First-principles data

formula	symmetry	case	method	remark	volume [Å³/atom]	measured
Hf4RuRh3	Amm2	-	r2SCAN	-	17	-
GeHf3N	Cmcm	-	PBEsol	-	16	-
zinc-blende ZnSe	F-43m	-	r2SCAN+D3(BJ)	-	22	volume = 22.55 Å³/atom (diffraction)
YNiCuZn	R3m	-	r2SCAN	-	17	-
B2 HgNd	-	-	HSE06	doubtful: the run may have ended in a false, metastable or unconverged electronic or spin state	31	volume = 26.98 Å³/atom (diffraction)
Ti2Ni2SiGe	Pmc21	4 + 4 superlattice	r2SCAN	-	13	-
C15 Co2Ti	-	-	r2SCAN	-	12	volume = 12.55 Å³/atom (diffraction)
Sc2NiRuGa2	Pmma	2 + 2 superlattice	r2SCAN	-	16	-
Ge3S2Se2Sn3Te2	Pmm2	superlattice with 1/1 periodicity	SG4	-	25	-
CoLa2Ni	P-3m1	superlattice with 3/3 periodicity	PBEsol	-	22	-
GeP4SiZn2	Pc	superlattice with 2/2 periodicity	MACE-MPA-0 (machine-learned potential)	-	20	-
NbRu4VZn2	P4/mmm	superlattice with 2/2 periodicity	r2SCAN	-	14	-
GeMg2SiY	Cmmm	superlattice with 1/1 periodicity	r2SCAN	-	20	-
Co2CuGa2Ti	Amm2	-	PET-OMat-S (machine-learned potential)	-	13	-
CePt4	I4/mmm	-	PBEsol	-	18	-
CuGaHg2S4	I-42m	-	r2SCAN	-	22	-
Al2NbPd4Ti	P-6m2	superlattice with 1/1 periodicity	r2SCAN	-	16	-
Ba2Au3Al4As	P-4m2	-	r2SCAN	-	23	-
Ba2BiSbO6	Cm	2 + 2 superlattice	SevenNet-0 (machine-learned potential)	-	16	Ba2BiSbO6 (R-3): volume = 15.66 Å³/atom (diffraction)
Zr2PdPtCu2In2	P-4m2	1 + 1 superlattice	optPBE-vdW	-	18	-
Rh5Sn	Cmmm	-	r2SCAN	-	15	-
CoFeNi3	R3m	-	PBEsol	-	11	-
AsLi2PS2Se2	Pm	superlattice with 2/2 periodicity	r2SCAN	-	20	-
AsBiLaPdRh	P4/nmm	-	MACE-MPA-0 (machine-learned potential)	-	22	-
Al6AsN3P2	Pm	-	SevenNet-0 (machine-learned potential)	-	15	-
anatase-type O2Zr	-	-	PBEsol+U	-	14	O2Zr (P21/c): volume = 11.73 Å³/atom (298 K, diffraction)
Al2PSbSi2	Pc	superlattice with 2/2 periodicity	PET-MAD-S 1.6 (machine-learned potential)	-	23	-
AgAlBrGaS3	Cm	superlattice with 1/1 periodicity	PBEsol	-	23	-
InNb2PdV2	Cmm2	superlattice with 2/2 periodicity	PET-OMAD-S (machine-learned potential)	-	16	-
RuSb	Pnma	-	PBEsol	-	18	volume = 18.15 Å³/atom (diffraction)
Pd3Se	Cmcm	-	HISS	-	16	-
TaSi2	Fddd	-	HSE06	-	15	TaSi2 (P6422): volume = 14.47 Å³/atom (diffraction)